Calculated properties

formula	space group	case	method	remark	result	measured
BiPbSbB₂O₇	R3, #146	-	HSE06	-	conduction-band effective mass 0.58 mₑ	-
BiRh₂AsS₂	P2₁, #4	-	mBJ	doubtful	conduction-band effective mass 0.92 mₑ	-
InPd₆Cr	P4/mmm, #123	+1.5% [100] uniaxial strain	PBEsol	-	cell volume per atom 14.9 Å3/atom	-
BaSiAs₂O₈	C2/m, #12	-	HSE06	-	calculated min. direct gap 5.760 eV	-
Ta12RhAuSb2	Pmm2	-0.8% biaxial strain in the (001) plane	HSE06	-	cell volume per atom 17.6 Å3/atom	-
krypton (Kr)	P6₃/mmc, #194	P = 4 GPa	CHGNet 0.3.0+D3(BJ) (machine-learned potential)	-	cell volume per atom 28.3 Å3/atom	-
C₁₀H₁₀Cl₆IN₂P	C2/m, #12	-	r²SCAN+D3(BJ)	-	cell volume per atom 14.6 Å3/atom	-
W₂Ca₂N₅	C2/m, #12	-	PET-OMAD-S (machine-learned potential)	-	cell volume per atom 14.4 Å3/atom	-
Mo₂W₃	Fmmm, #69	+1.5% [001] uniaxial strain	SevenNet-l3i5 (machine-learned potential)	-	cell volume per atom 16.2 Å3/atom	-
cesium tetrafluoroarsenite (CsAsF₄)	C2, #5	-	LDA	doubtful: it relaxed to a cell whose proportions differ from the given one's by over 8%	ΔH_f -2.59 eV atom⁻¹	-
PuO	R-3m, #166	+2.4% [1-100] uniaxial strain	r2SCAN	doubtful	density of states within about 0.4 eV of the Fermi energy 1.072 states/eV per atom	-
BiPt₂SbAs₂	P2₁, #4	-	optPBE-vdW	-	ΔH_f -0.36 eV atom⁻¹	-
TcCsF₆	R-3m, #166	under biaxial strain of -1.5% in the (0001) plane	PBEsol	-	cell volume per atom 17.8 Å3/atom	-
Pt₃Pd₉Hf₂Sc₂	C2/m, #12	-	PBEsol	-	density of states within about 0.4 eV of the Fermi energy 0.484 states/eV per atom; relative energy vs. I4/mmm ordering 0.198 meV atom⁻¹	-
Cu2HfP2	P-3m1	-	PBEsol	-	minimum optical phonon frequency ω_min at the Γ point (imaginary modes negative) 114.3 1/cm	-
lanthanum lutetium oxide (LaLuO₃)	P3m1, #156	-0.75% [11-20] uniaxial strain	HSE06@PBE	-	calculated band gap 5.99 eV	LaLuO3 (Pnma): optical gap 5.6 eV (at an unstated temperature, on a single crystal)
AlGa₃Au₂Ca₂	Cm, #8	-	r2SCAN	-	cell volume per atom 19.6 Å3/atom	-
Pb₅S₂Se₂Te	C2/m, #12	-	PBEsol	-	average Pb-site bond length (6 nearest neighbors) 3.048 Å	-
CoMn₅Si₆	Immm, #71	-	SevenNet-0 (machine-learned potential)	not the ground state	Hill-averaged shear modulus G_H 61.49 GPa; VRH Young's modulus 167.6 GPa; Poisson's ratio (Voigt–Reuss–Hill average) 0.363; polycrystalline longitudinal elastic wave velocity v_l 7.507 km/s; isotropic aggregate V_S 3.479 km/s; Debye characteristic temperature from elastic data 487.8 K	-
Sb2AuTe4	P3m1	-	r²SCAN+rVV10	-	density of states within about 0.2 eV of the Fermi energy 0.464 states/eV per atom	-
Zn₂Ba₂Ge	C2/c, #15	-	PBEsol	doubtful	density of states within about 0.2 eV of the Fermi energy 0.673 states/eV per atom	-
Ge₃SSe₃Te₂	P3m1, #156	under biaxial strain of -2.4% in the (0001) plane	r²SCAN+D3(BJ)	doubtful	total energy per atom referenced to zero strain 9.521 meV atom⁻¹	-
tin(II) oxide (SnO)	Cmce, #64	-	LDA	-	calculated band gap 1.32 eV	SnO (P4/nmm): band gap 0.7 eV
Cr3Ge	Fm-3m	-	PBEsol+DMFT	-	calculated band gap 0.00 eV	Cr3Ge (A15, Pm-3n): band gap 0 eV (a metal, no gap)
Na₂SeS	P6₃mc, #186	under biaxial strain of +1.6% in the (10-10) plane	r2SCAN	-	conduction-band effective mass 0.40 mₑ	-
Pd5CuP	P4/mmm	-	optPBE-vdW	-	cell volume per atom 15.1 Å3/atom	-
PbInSb	R3m, #160	-	PET-OMAD-S (machine-learned potential)	-	bulk modulus B_0 36 GPa	-
ZrRhPdCu	Pmmm	-	HSE06	-	density of states within about 0.2 eV of the Fermi energy 0.148 states/eV per atom	-
GaInPd₄Nb₂	Pmmm, #47	-	SevenNet-l3i5 (machine-learned potential)	-	bulk modulus B_0 157 GPa	-
WPd7	I4/mmm	-	r2SCAN	-	cell volume per atom 15.0 Å3/atom	-
VNa₂S₂F	C2/m, #12	-	PBEsol+SOC	-	density of states within about 0.4 eV of the Fermi energy 0.437 states/eV per atom; largest atomic spin magnetic moment 1.466 μB; magnitude of the largest atomic orbital magnetic moment 0.030 μB	-
BiF3	P63/mmc	-	HSE06	-	calculated min. direct gap 6.792 eV; median optical transition energy E_med 9.472 eV	-